DFT results

trigonal WMo₂Se₄Te₂ in P3m1, +1.2% [112̄0] uniaxial strain by r2SCAN+D3(BJ) => me* 0.66 m0
K2TaBr6 in Fm-3m by DFT (LDA) => N(E) within ~0.2 eV of EF 0.917 states/eV per atom
hexagonal Y₂TiAg₆ in P6/mmm by DFT-r2SCAN => N(E) within ~0.2 eV of EF 0.861 states/eV per atom
tetragonal Cs₂RhI₅ in P4/mmm by DFT-PBEsol (remark: doubtful) => N(E) within ~0.2 eV of EF 0.987 states/eV per atom
tetragonal MnFe₃S₄ in P4̄2m by DFT-PBEsol => cell volume per atom 16.0 Å3/atom
orthorhombic CuCoSnTe₄ in Imma by PET-OMat-S (machine-learned potential) => cell volume per atom 26.5 Å3/atom
tetragonal PdCdIn₄ in P4/mmm by DFT-r2SCAN => N(E) within ~0.2 eV of EF 0.341 states/eV per atom
L10 AuCu in P4/mmm, (100) plane strained biaxially by -4.5% by DFT-HSE06 => computed band gap 0.00 eV
tetragonal Ti₅TaSb₂ in P4̄m2, +2% [001] uniaxial strain by DFT-HSE06 (remark: doubtful: the average over energy may be far from the value at the Fermi level itself, and can even change the other way) => N(E) within ~0.2 eV of EF 0.994 states/eV per atom
tetragonal La₂BiAs in P4/mmm by MACE-MPA-0 (machine-learned potential) => enthalpy of formation -1.25 eV atom⁻¹
rhombohedral ordered In₀.₇₅Ga₀.₂₅Se in R3m, (0001) plane strained biaxially by +2% by r2SCAN+D3(BJ) => strain energy per atom 6.070 meV/atom, average in-plane normal stress (+ tensile, − compressive) 1.701 GPa
α-tungsten monocarbide, +2.4% [11̄00] uniaxial strain, lateral dimensions fixed by DFT-HSE06 => computed band gap 0.00 eV [lab value: unstrained WC (P-6m2): band gap 0 eV (a metal, no gap)]
triclinic ordered Cd₀.₂Mg₀.₂Zn₀.₆O in P1 by DFT-r2SCAN => cell volume per atom 12.6 Å3/atom
orthorhombic Sr₁₂Ag₂MgIn in Cmmm by mBEEF (remark: doubtful: it includes the strain energy of another functional's geometry) => enthalpy of formation -0.13 eV atom⁻¹
In2AsPS6 in Pmmn by DFT-HSE06 => computed band gap 1.95 eV
triclinic C₁₆H₁₆N₂S₄ in P1̄, under 4 GPa pressure by HSE06+D3 (remark: doubtful) => directionally averaged hole effective mass (harmonic mean) 3.403 m0
trigonal V₂MoSe₂Te₄ in P3m1 by rev-vdW-DF2 => cell volume per atom 24.2 Å3/atom
TlSe-type In₀.₅Ga₀.₅Se by BEEF-vdW => cell volume per atom 27.7 Å3/atom
orthorhombic YScTi₂V₂Ir₄ in C222, (001) plane strained biaxially by -1.5% by DFT-HSE06 => computed band gap 0.00 eV
rhombohedral Ca₄RuO₆ in R3̄c, -1.6% [0001] uniaxial strain by MACE-MPA-0 (machine-learned potential) => cell volume per atom 13.0 Å3/atom
trigonal Sn₄HfS₄Se₆ in P3m1 by rev-vdW-DF2 => cell volume per atom 24.8 Å3/atom
rhombohedral Cd₂InBiO₆ in R3 by SevenNet-0 (machine-learned potential) => cell volume per atom 14.0 Å3/atom
tetragonal Cr₂Rh₃ in I4/mmm, sheared by +6.75% between the [110] and [001] axes by OFR2 => N(E) within ~0.2 eV of EF 0.997 states/eV per atom
perovskite bismuth indate in Pna2₁, (100) plane strained biaxially by +2.25% by PET-MAD-S 1.6 (machine-learned potential) => cell volume per atom 14.5 Å3/atom [lab value: unstrained BiInO3 (Pna21): volume 13.99 Å³/atom (diffraction)]